Formula & Symmetry & System & experiment & Theory & Remark & Result \\
\hline
ZnV2O4 & I41/amd & at 4 GPa & ZnV2O4 (I41/amd) at ambient pressure: ordered moment = 0.65 μB (for V, 1.8 K, neutron powder diffraction) & HSE06 & - & largest atomic spin magnetic moment 1.813 Bohr magnetons \\
GaIn5Sb6 & #21 & under biaxial strain of +1% in the (010) plane & - & PBEsol & - & E_strained − E_unstrained 1.077 meV per atom; mean in-plane normal stress in the tension-positive convention 0.550 GPa \\
C12H12Br2Cl2CuN2 & #2 & under biaxial strain of +3% in the (001) plane, other dimensions fixed & - & r2SCAN+D3(BJ) & - & largest atomic spin magnetic moment 0.544 Bohr magnetons \\
Mo3Nb2Ta4 & #164 & - & - & HSE06 & doubtful: it includes the strain energy of another functional's geometry & ΔHf -0.10 eV per atom \\